Compound & Symmetry & Case & Functional & V/N [Å³/atom] & observed \\
\hline
CaSnN2 & R-3m & - & GGA-PBEsol & 19 & - \\
C15 V2Ta & Fd-3m & (001) plane strained biaxially by +2% & PET-OMAD-S (machine-learned potential) & 15 & unstrained V2Ta (Fd-3m): volume = 15.29 Å³/atom (diffraction) \\
Au & Fm-3m & +3% biaxial strain in the (110) plane & EAM (force field) & 17 & unstrained Au (Fm-3m): volume = 16.88 Å³/atom (293 K, diffraction) \\
3R-CaSi2 & R-3m & -1.2% strain applied along the [1-100] axis & GGA-PBEsol & 22 & unstrained CaSi2 (P-3m1): volume = 22.25 Å³/atom (diffraction) \\
zinc-blende BeSe & F-43m & -1.2% uniaxial strain along [110] & GGA-PBE & 17 & - \\
rock-salt CaSe & Fm-3m & - & DFT-LDA & 24 & - \\
B2 RuTi & Pm-3m & (110) plane strained biaxially by +2% & PET-OMat-S (machine-learned potential) & 15 & unstrained RuTi (Pm-3m): volume = 14.42 Å³/atom (diffraction) \\
anti-rutile Ti2N & - & +1.6% strain applied along the [110] axis & GFN1-xTB (tight binding) & 12 & unstrained Ti2N (P42/mnm): volume = 12.37 Å³/atom (diffraction) \\
c-BN & - & - & GGA-PBE & 6 & volume = 5.91 Å³/atom (diffraction) \\
KI & Fm-3m & - & DFT-LDA & 40 & volume = 43.78 Å³/atom (diffraction) \\
zincite (ZnO) & - & under 2 GPa pressure & GGA-PBEsol & 12 & ZnO (P63mc) at ambient pressure: volume = 11.90 Å³/atom (293 K, diffraction) \\
AlCu & P63/mmc & - & r²SCAN & 13 & AlCu (C2/m): volume = 14.03 Å³/atom (diffraction) \\